Simulation summary

| Compound | Symmetry | expt. | Method | Birefringence Δn | n |
|---|---|---|---|---|---|
| ILi | P4/nmm, tetragonal | ILi (Fm-3m): refractive index = 1.955 (at 589 nm, 298 K) | r2SCAN, of the electrons alone, at long wavelengths | 0.036 | 1.767 |
| Hf2(CN2)F6 | Cmmm | - | r2SCANh, of the electrons alone, at long wavelengths | 0.404 | 1.568 |
| LiO3V | C2/c, monoclinic | - | r2SCAN, of the electrons alone, at long wavelengths | 0.187 | 1.844 |
| CaMgO4Zn2 | Pmn21, orthorhombic | - | r2SCAN, of the electrons alone, at long wavelengths | 0.051 | 1.874 |
| F3KOTi | Ama2, orthorhombic | - | r2SCANh, of the electrons alone, at long wavelengths | 0.200 | 1.564 |
| Nb3O13Sb3 | Cm, monoclinic | - | HSE06, of the electrons alone, at long wavelengths | 0.181 | 2.053 |
| Bi2O7Ti2 | Ima2, orthorhombic | - | r2SCANh, of the electrons alone, at long wavelengths | 0.042 | 2.429 |
| O16Sr2Zr7 | P-1, triclinic | - | r2SCAN, of the electrons alone, at long wavelengths | 0.032 | 2.140 |
| BiNaO6Ti2 | R3, rhombohedral | Na0.5Bi0.5TiO3 (alloy, R3c): refractive index = 2.346 (film, at 2066 nm, ellipsometry) | r2SCANh, of the electrons alone, at long wavelengths | 0.203 | 2.352 |
| AlLaN2 | C2/c, monoclinic | - | HSE06, of the electrons alone, at long wavelengths | 0.030 | 2.434 |
| rhombohedral LaAlO3 | R-3c | refractive index = 2 (single crystal, at 611 nm) | r2SCANh, of the electrons alone, at long wavelengths | 0.014 | 2.052 |
| CuLi2O4Ti | C2/m, monoclinic | - | HSE06, on the structure from r2SCAN+U, of the electrons alone, at long wavelengths | 0.411 | 2.039 |